With r2SCAN, we obtain for neutral gallium on the aluminum site (site 2 of 2) in Ga4Al2P3As3 (Pm) (24-atom cell) a calculated largest spacing between adjacent energy levels near the Fermi level of 1.538 eV and a calculated energy of the lowest unoccupied state relative to the highest occupied state of 1.538 eV.
With rev-vdW-DF2, we obtain for indium telluride (In2Te3) (P-3m1) a volume of 31.5 Å³/atom. Measurements on In2Te3 (F-43m) find a volume of 35.18 Å³/atom (diffraction).
Calculations on a 2D slab of platinum sulfide (PtS2) (Pbca) (3 layers) with vdW-DF-cx yield an ionization potential of 5.43 eV.
Calculations on Cd substituting for Mg (next to 2 Ag, 9 Mg and 3 Rh) in Mg3RhAg (C2/c) (1 in 18) with PET-OMat-S (machine-learned potential) yield an energy of substitution of 0.16 eV.